zinc-blende indium phosphide (F-43m) / LDA / volume: 24.6 Å³/atom [measured: volume = 25.41 Å³/atom (diffraction)]